Computed values

tetragonal NaAlSi (space group P4/nmm), (110)-plane biaxial strain: +1%; PET-OMat-S (machine-learned potential); lowest zone-center optical phonon frequency (negative if imaginary): 108.9 cm⁻¹
NiPtAg6Cu8 (space group Pm), +1.2% biaxial strain in the (010) plane; GGA-PBEsol; longest Pt–X distance (X = first-shell neighbor): 2.820 Å; out-of-plane strain ε_⊥ for the (010) orientation: -0.968 %
hexagonal MnRuAs (space group P6̄2m), (0001)-plane biaxial strain: -3%; GGA-PBE; cell volume per atom: 14 A^3/atom; vs measured: unstrained MnRuAs (P-62m): volume = 14.76 Å³/atom (diffraction)
tetragonal AlCu (space group P4/nmm), constrained to the NiCu lattice; GGA-PBE; nearest-neighbor distance averaged over all atoms: 2.471 Å; average Al-site bond length (12 nearest neighbors): 2.561 Å
In3SbP2 (space group I-4m2), -1.5% biaxial strain in the (110) plane; WC; lowest zone-center optical phonon frequency (negative if imaginary): 34.49 cm⁻¹
monoclinic ordered Si₀.₅Ge₀.₅ (space group Cm); GFN1-xTB (tight binding); cell volume per atom: 24 A^3/atom
rhombohedral LaYAl₂O₆ (space group R32), +1.2% strain applied along the [112̄0] axis; GGA-PBEsol (remark: doubtful: the cells may differ in a second way, such as a distortion that only some of them made, so their differences needn't come from the stated change); computed bandgap energy: 4.2 eV
orthorhombic Cs₂Pt₃S₂Se₂ (space group Fmm2), +1.5% strain applied along the [100] axis; GGA-PBEsol; longest Pt–X distance (X = first-shell neighbor): 2.465 Å; ⟨ε_⊥⟩: -0.549 %